At the PET-OMat-S (machine-learned potential) level, tetragonal TaTiN [P4/mmm, tetragonal] shows an average volume per atom of 13 Å³ per atom.

According to PBEsol, rhombohedral Tl₄CdSb₄Se [R3m, rhombohedral] has a formation enthalpy of 0.1 eV/atom.

According to PBEsol+D3(BJ)-ATM, tetragonal ZnCu₂Br₄ [P4̄2m, tetragonal] has a lowest zone-centre optic mode frequency (negative when imaginary) of 46.42 1/cm.

At the MACE-MPA-0 (machine-learned potential) level, rhombohedral BiInCd₂O₆ [R3, rhombohedral] shows an average volume per atom of 14 Å³ per atom.

According to PET-OMat-S+D3(BJ) (machine-learned potential), tetragonal TlCs₃Cl₄ [I4/mmm, tetragonal] has a c44 of 3.14 GPa, a highest zone-center phonon frequency of the computed cell of 124.1 1/cm, a VRH Poisson's ratio of 0.316, a polycrystalline longitudinal elastic wave velocity v_l of 2.452 km s⁻¹, a v_t (polycrystal) of 1.272 km s⁻¹ and a Debye temperature (elastic) of 123.9 K.

According to HSE06, cubic ZrRu₄Ge₃ [Im3̄m, cubic] has an average volume per atom of 14 Å³ per atom.

At the HSE06 level, monoclinic Ca₄PCl₅ [C2/m, monoclinic] (+1% uniaxial strain along [100]) shows a calculated E_gap of 2.8 eV.

At the M06 level, trigonal AlIn₅P₆ [P3m1, trigonal] shows a calculated E_gap of 1.9 eV.

According to HSE12, monoclinic BiSb₃In₄O₁₂ [Pm, monoclinic] has an effective mass of electrons of 0.65 m₀.

At the optB88-vdW level, wurtzite AlN [P6₃mc, hexagonal] shows an average volume per atom of 11 Å³ per atom. In experiments on AlN (P63mc), the volume is 10.43 Å³/atom (diffraction).

At the r2SCAN level, rhombohedral TiAg₃F₇ [R3m, rhombohedral] (+1% uniaxial strain along [11-20]) (remark: without LO-TO splitting) shows a highest-frequency Γ mode without LO–TO splitting of 547 1/cm.

According to HISS+SOC, rhombohedral GaAlMg₃Se₆ [R3m, rhombohedral] (-1.5% uniaxial strain along [1-100]) has a calculated E_gap of 0.7 eV.

At the HSE06 level, orthorhombic Au₃AgY₄Te₂ [Imm2, orthorhombic] shows a calculated E_gap of 0.0 eV.

At the vdW-DF-C09 level, tetragonal AgZn₂BaGe [I4mm, tetragonal] shows a density of states within about 0.2 eV of the Fermi energy of 0.386 states/eV per atom.

According to PBEsol, SrRh2P2 [I4/mmm] (remark: without LO-TO splitting) has a highest-frequency Γ mode without LO–TO splitting of 380 1/cm.

According to r2SCAN, monoclinic SnCaBa₂Se₃S [Pm, monoclinic] has an ε_∞ (isotropic average) of 6.389 and an orientationally averaged refractive index in the long-wavelength limit of 2.528.

At the vdW-DF level, trigonal ordered Mg₁.₅Hg₀.₅PbS₃ [P3m1, trigonal] (remark: doubtful: it includes the strain energy of another functional's geometry) shows a formation enthalpy of -1.0 eV/atom.

At the r²SCAN+rVV10 level, tetragonal Au₂CaSi₂ [I4/mmm, tetragonal] shows a formation enthalpy of -0.5 eV/atom.

At the LDA level, tetragonal SnZnAg₂S₄ [I4̄2m, tetragonal] (remark: doubtful: it includes the strain energy of another functional's geometry) shows a formation enthalpy of -0.4 eV/atom.

At the vdW-DF3-opt1 level, rhombohedral VB₃ [R3̄m, rhombohedral] shows a formation enthalpy of -0.4 eV/atom.

According to r2SCAN, SbSO [I4/mmm] (+1% uniaxial strain along [110]) has an average volume per atom of 18 Å³ per atom.

According to PBEsol, hexagonal GaNiO₃ [P6₃/mmc, hexagonal] (+0.5% biaxial strain in the (11-20) plane) has a strain component in the direction normal to (112̄0) of -0.587 %.

At the PBEsol level, triclinic ordered In₁.₂₅Ga₀.₂₅Al₀.₅O₃ [P1, triclinic] (+3% biaxial strain in the (100) plane, other dimensions held) (remark: without LO-TO splitting) shows a highest-frequency Γ mode without LO–TO splitting of 645 1/cm.

At the vdW-DF-C09 level, monoclinic TiSe₂Br₂ [C2/m, monoclinic] shows an effective mass of electrons of 0.65 m₀.